First-principles data

Compound, Symmetry, Method, Volume [Å³/atom], expt.
WC-type tantalum(III) nitride, -, DFT (PBE), 10.9, volume = 10.78 Å³/atom (diffraction)
NbW3Se8, Pmm2, GFN1-xTB (tight binding), 18.5, -
α-diarsenic tritelluride, "C2/m, #12", DFT (PBE), 30.3, "volume = 28.35 Å³/atom (300 K, diffraction)"
In2Ge2O7, Fd-3m, r2SCAN meta-GGA, 10.5, In2Ge2O7 (C2/m): volume = 12.54 Å³/atom (diffraction)
Ga₆AsP₂Sb₃, "P31m, #157", MACE-MPA-0 (machine-learned potential), 25.9, -
ScInGa₂O₆, "R3, #146", DFT (PBE), 11.2, -
epsilon-Ag₃Sn, -, SevenNet-l3i5 (machine-learned potential), 19.5, volume = 18.49 Å³/atom (diffraction)
Al₂Ga₂Sb₃Bi, "Pmm2, #25", PET-MAD-S 1.6 (machine-learned potential), 29.9, -